- tetragonal Zn2TeS (#122): G0W0 with spin-orbit coupling calculated band gap 2.69 eV; vs experiment: ZnS0.5Te0.5 (alloy): band gap 2.36 eV
- SrNb2Sb2O9 (I4/mmm): HSE06 calculated band gap 2.86 eV
- orthorhombic CaSn2O5 (#55): HSE06 calculated band gap 3.97 eV
- orthorhombic TaFeSi (#62): r2SCAN calculated band gap 0.00 eV
- L12 ScIn3: r2SCAN+rVV10 calculated band gap 0.00 eV
- orthorhombic La3Sb2Te (#71): r2SCAN+rVV10 calculated band gap 0.00 eV
- monoclinic CaMg2Ga2N4 (#8): HSE06 calculated band gap 2.87 eV
- monoclinic KNd2NbO6 (#14): HSE06 (remark: 4f levels left out) calculated band gap 5.16 eV
- rhombohedral TlSbF6 (#166): r2SCAN+rVV10 calculated band gap 4.65 eV
- monoclinic KTaO(P2O7) (#14): G0W0 with spin-orbit coupling calculated band gap 7.52 eV
- baddeleyite-type NbON: DD-r2SCANH with spin-orbit coupling calculated band gap 2.72 eV; vs experiment: NbON (P21/c): band gap 2.1 eV (film)
- orthorhombic HfPS (#71): HSE06 calculated band gap 0.00 eV